At the GW (G₀W₀@r2SCAN) level, CdK$_{2}$Te$_{2}$ (#71) (start: r²SCAN) shows a computed energy band gap of 1.61 eV.
When MoSe2 (P63/mmc) is measured, the hole mass is 0.6 m_e (monolayer, 80 K, micro-ARPES). According to r2SCAN+D4, 2H-MoSe$_{2}$ (#194) has a minimum VB1–VB2 splitting over states near the VBM of 0.29 eV, an effective hole mass m$_{h}$* along the direction of smallest mass of 0.78 mₑ, a maximum eigenvalue of the hole effective-mass tensor of 1.21 mₑ, a VB1–VB2 splitting at the VBM of 0.96 eV and an average in-plane m$_{h}$* of 0.78 mₑ.
In experiments on NbO2 (I41/a), the density is 5.9 g/cm³ (X-ray). In experiments on NbO2 (tetragonal, I41/a), the cohesive energy is 6.9272 eV per atom (0 K). At the r2SCAN meta-GGA level, NbO2 (P63/mmc) shows a calculated density of 5.44 g/cm3, a decomposition energy (negative if stable) of 360 meV per atom, a cohesion energy of 6.47 eV per atom and a D(E$_{F}$) of 0.45 per eV per atom.
At the r2SCAN meta-GGA level, In$_{2}$Na$_{4}$K (#12) shows a magnetic moment per atom of 0.00 μB/atom.
According to r2SCAN meta-GGA, Y$_{4}$AsSe$_{3}$ (#139) has a r2SCAN plasma frequency of 5.14 eV, a line resistivity at 8 nm linewidth and 300 K (square cross-section, r2SCAN) of 33.6 micro-ohm cm, a ρ$_{ph}$(77 K) from Ziman's formula with r2SCAN of 4.71 micro-ohm cm, a temperature coefficient of the phonon-limited resistivity at room temperature in r2SCAN of 0.35 % per K, an electron transport lifetime τ$_{tr}$ at room temperature (Drude model, r2SCAN) of 7.0 fs and a resistivity anisotropy ρ$_{max}$/ρ$_{min}$ (r2SCAN) of 1.63.
According to r2SCAN with spin-orbit coupling, InSiTe$_{3}$ (#148) has a r2SCAN spin splitting at the valence band maximum of 0.000 meV, a Rashba parameter at the VBM (r2SCAN) of 0.00 eV Å, a spin splitting at the bottom of the conduction band with the r2SCAN meta-GGA of 0.000 meV, an α$_{R}$ (CBM, r2SCAN) of 0.00 eV Å and a r2SCAN VBM valley splitting of 0.000 meV.
At the r2SCAN meta-GGA level, AlZnYbH (#129) shows a magnetic moment per atom of 0.00 μB/atom.
At the r2SCAN with the coupling to phonons level, InRhNb$_{6}$ (#200) shows an electronic specific heat coefficient γ calculated with r2SCAN of 48.18 mJ/(mol K²).
At the r2SCAN meta-GGA level, Ga$_{7}$Pt$_{2}$Ca (#139) shows a hyperbolic bandwidth of 0.00 eV, a CIELAB chroma of 4, a CIE L* of 84, a CIE a* of -2, a b* of 3 and a lowest plasma energy ħω_p over all polarisations of 4.94 eV.
According to r2SCAN meta-GGA, CaBi (P63/mmc) has a cell volume per atom of 33.3 Å³/atom.
According to r2SCAN+D4, TiOBr$_{2}$ (#44) has a cell volume per atom of 22.3 Å³/atom.
According to GGA-PBEsol, Ti6AuIn (Pm-3) has a magnetic moment per atom of 0.00 μB/atom.
At the r2SCAN+rVV10 level, GaAsBr (#164) shows a DOS effective mass of electrons m$_{de}$ of 0.43 mₑ, a minimum directional electron effective mass of 0.11 mₑ, a maximum directional electron effective mass of 15.3 mₑ, an interband spacing to the next-higher band at the electron band edge of 1.01 eV, a DOS effective mass m$_{d}$* for holes of 1.41 mₑ and an effective hole mass m$_{h}$* along the direction of smallest mass of 0.44 mₑ.
At the GGA-PBE level, Ag$_{2}$LiHS$_{2}$ (#160) shows a calculated density of 4.38 g/cm3, a decomposition energy (negative if stable) of 87 meV per atom, a cohesion energy of 2.84 eV per atom and a D(E$_{F}$) of 0.01 per eV per atom.
According to r2SCAN meta-GGA, Li2CdGeO4 (I-4) has a magnetic moment per atom of 0.00 μB/atom.
According to GGA-PBEsol, PaTlO$_{4}$ (#115) has a calculated density of 10.43 g/cm3.